Simulation summary

monoclinic C15H17NO4 in P21, monoclinic was studied in r2SCAN+rVV10, where its cell volume per atom equals 9 A^3/atom. Within r2SCAN, hexagonal Nb2Co3Zn in P63/mmc, hexagonal is found to have a cell volume per atom of 14 A^3/atom. triclinic TaH6C2O2Br3 in P-1, triclinic was studied in r2SCAN+rVV10, where its cell volume per atom equals 14 A^3/atom. As measured, TaH6C2O2Br3 (P-1) has a volume of 14.38 Å³/atom (100 K, diffraction). tetragonal MgPd6Al in P4/mmm, tetragonal was studied in r2SCAN, where its cell volume per atom equals 15 A^3/atom. Within r2SCAN, orthorhombic Sc6IrCu2 in Immm, orthorhombic is found to have a cell volume per atom of 19 A^3/atom. Within r2SCAN, tetragonal Sc4MnRu5 in P4/mmm, tetragonal is found to have a cell volume per atom of 16 A^3/atom. triclinic AuSnTe3 in P-1, triclinic was studied in r2SCAN+rVV10, where its cell volume per atom equals 32 A^3/atom. monoclinic TlIn4S5Br in P21/m, monoclinic was studied in r2SCAN, where its cell volume per atom equals 25 A^3/atom. Within r2SCAN+rVV10, monoclinic PaSnSe3 in P21/m, monoclinic is found to have a cell volume per atom of 33 A^3/atom. H3O2 in C2/c was studied in r2SCAN+rVV10, where its cell volume per atom equals 8 A^3/atom. SrCPH6I3 in Pm was studied in r2SCAN, where its cell volume per atom equals 23 A^3/atom. Na2Mg2P3O9N in P213 was studied in r2SCAN, where its cell volume per atom equals 12 A^3/atom. Experimentally, it has a volume of 11.62 Å³/atom (300 K, diffraction). Within r2SCAN+U+rVV10, KMgTiBr6 in Cc is found to have a cell volume per atom of 31 A^3/atom. Within r2SCAN, tetragonal Ca2Cu3ZnGe4 in P-4m2, tetragonal is found to have a cell volume per atom of 18 A^3/atom. tetragonal MgHf2Ru5B2 in P4/mbm, tetragonal was studied in r2SCAN, where its cell volume per atom equals 13 A^3/atom. Within r2SCAN, tetragonal Nb2Pd9Pt in P4/mmm, tetragonal is found to have a cell volume per atom of 15 A^3/atom. Within r2SCAN+rVV10, tetragonal RbBaNpS4 in I4mm, tetragonal is found to have a cell volume per atom of 30 A^3/atom. Within r2SCAN, tetragonal Nb5Mo4Pt in P4/mmm, tetragonal is found to have a cell volume per atom of 17 A^3/atom. rhombohedral ScAl3Ge3 in R-3, rhombohedral was studied in r2SCAN, where its cell volume per atom equals 20 A^3/atom. Within r2SCAN+rVV10, monoclinic K2LaAcS4 in P2/m, monoclinic is found to have a cell volume per atom of 30 A^3/atom. Within r2SCAN, SrTiV2O8 in C2/c is found to have a cell volume per atom of 14 A^3/atom. monoclinic Ba5LaS6 in C2/m, monoclinic was studied in r2SCAN+rVV10, where its cell volume per atom equals 31 A^3/atom. Within r2SCAN, hexagonal NdIr5 in P6/mmm, hexagonal is found to have a cell volume per atom of 18 A^3/atom. As measured, it has a volume of 17.72 Å³/atom (diffraction). La2NiRh4Ge3 in P-4m2 was studied in r2SCAN, where its cell volume per atom equals 18 A^3/atom. tetragonal Ti4TaCo5 in P4/mmm, tetragonal was studied in r2SCAN, where its cell volume per atom equals 14 A^3/atom. Cu2Al in I4/mmm was studied in r2SCAN, where its cell volume per atom equals 12 A^3/atom. ScCuSi in P63mc was studied in r2SCAN, where its cell volume per atom equals 16 A^3/atom. trigonal K3Tl(SeO4)2 in P-3m1, trigonal was studied in r2SCAN, where its cell volume per atom equals 18 A^3/atom. Within r2SCAN+U, orthorhombic CrVO4 (chromium vanadate) in Imma, orthorhombic is found to have a cell volume per atom of 10 A^3/atom. In the lab, CrVO4 (Cmcm) shows a volume of 11.38 Å³/atom (diffraction). Within r2SCAN, trigonal Sc3TaFe8 in P3m1, trigonal is found to have a cell volume per atom of 14 A^3/atom. Within r2SCAN, MgPd6Pt in P4/mmm is found to have a cell volume per atom of 15 A^3/atom. SrHf2Pt2 in I4/mmm was studied in r2SCAN, where its cell volume per atom equals 23 A^3/atom.